Calculated properties

Q: What does PBE give for W₃O₈ (space group Cmmm) (+1.5% (001) biaxial strain, out-of-plane dimension fixed)?
A: The mean NN distance is 1.933 Å, the smallest first-neighbour distance of tungsten is 1.907 Å and the longest W bond length in the first coordination shell is 2.170 Å.

Task: estimate the PET-OMat-S (machine-learned potential) result for ordered In₀.₅Ga₀.₅N (space group P3m1) (lattice fixed to that of InAlN₂).
Answer: elastic stiffness constant C44 57.02 GPa

Q: What does revPBE+D3 give for BaAl₂B₂O₇ (space group R32) (-3% equibiaxial strain in (0001))?
A: The CBM effective mass is 0.56 m₀.

Task: estimate the SevenNet-0 (machine-learned potential) result for GaAlSb2 (space group R3m).
Answer: lowest zone-center optical phonon frequency (negative if imaginary) 52.59 cm⁻¹

Q: What does r2SCAN give for AlB2N3 (space group Cmc21) (+1.6% biaxial strain in the (010) plane)?
A: The V/N is 7.4 A^3/atom.

Q: What does PBE+D3 give for gamma-Mg₂SiO₄ (remark: doubtful: it includes the strain energy of another functional's geometry)?
A: The energy relative to the Pnma phase is 54.72 meV atom⁻¹.

Q: What does PBEsol give for HfVO₄ (space group P-4m2)?
A: The mass density is 8.166 g/cm^3, the a is 3.442 Å, the c-axis length is 5.038 Å and the mean V-site bond distance (CN = 4) is 1.945 Å.

Q: What does LDA give for HfSnS4 (space group P-3m1)?
A: The calculated band gap is 0.65 eV.

Task: estimate the PET-MAD-S 1.6+D3(BJ) (machine-learned potential) result for Y₆ScAlN₈ (space group C2/m).
Answer: V/N 13.4 A^3/atom

Task: estimate the PBEsol result for Ti₂Ni₂AlSb (space group R3m) (+1.6% equibiaxial strain in (0001)).
Answer: CBM effective mass 0.84 m₀

Task: estimate the HSE06@PBE result for LiBaGaF₆ (space group P-31c) (under uniaxial strain of -0.5% in the [0001] direction).
Answer: calculated lowest direct bandgap 8.401 eV

Q: What does PBEsol give for 4H-Ge (space group P63/mmc) (+4.5% biaxial strain in the (0001) plane)?
A: The a is 4.182 Å, the c-axis length is 12.94 Å, the mass density is 4.925 g/cm^3, the mean NN distance is 2.477 Å, the smallest first-neighbour distance of germanium is 2.461 Å and the longest Ge bond length in the first coordination shell is 2.530 Å.
Measurements on unstrained Ge (4-layer polytype, P63/mmc) find a = 3.99, c = 13.107 Å (powder X-ray diffraction refinement). Measurements on unstrained Ge (diamond, Fd-3m) find a density of 5.35 g/cm³ (293 K).

Task: estimate the AM05 result for In₂PN (space group P3m1).
Answer: V/N 20.6 A^3/atom

Task: estimate the mBJ result for MgSeO₄ (space group Cmcm).
Answer: m_h* (harmonic average over directions) 2.540 m₀

Task: estimate the r2SCAN+SOC result for BiInAsSb (space group R3m) (remark: doubtful).
Answer: mean Fermi speed 9.253 10⁵ m/s

Q: What does EAM (force field) give for Fe5Ni (space group Cmmm) (-0.5% uniaxial strain along [100])?
A: The strain energy is 0.113 meV atom⁻¹ and the uniaxial stress (tension positive) is -0.619 GPa.

Task: estimate the LDA result for MgAl2HfO6 (space group R32).
Answer: V/N 9.1 A^3/atom

Task: estimate the AM05 result for ordered Sn₀.₅Si₀.₅O₂ (space group Pnc2).
Answer: calculated lowest direct bandgap 2.514 eV

Q: What does r2SCAN+D3(BJ) give for Zr₃Se₂S₄ (space group P-1) (+0.5% equibiaxial strain in (001)) (remark: doubtful)?
A: The CBM effective mass is 0.63 m₀.

Q: What does revTPSS give for LiAu3 (space group I4/mmm)?
A: The electronic density of states near the Fermi level (within about 0.2 eV) is 0.234 states/eV per atom and the mean Fermi speed is 10.99 10⁵ m/s.

Q: What does PBE+D3 give for CdZnS2 (space group P-4m2) (+1% biaxial strain in the (110) plane, other dimensions held)?
A: The strain energy is 1.756 meV atom⁻¹ and the mean in-plane stress (negative in compression) is 1.433 GPa.

Q: What does PBE+D2 give for Sr₂H₂ClBr (space group P4mm)?
A: The mean electronic dielectric constant ε_∞ is 3.785, the polarization-averaged long-wavelength refractive index is 1.946 and the Δn (n_e − n_o) is 0.003.

Task: estimate the PET-OMat-S (machine-learned potential) result for CoNi₂Si₆ (space group Cmmm).
Answer: formation energy per atom -0.41 eV per atom

Task: estimate the r2SCAN result for Ba₂AgSb (space group Fm-3m) (+1% equibiaxial strain in (110)).
Answer: V/N 36.8 A^3/atom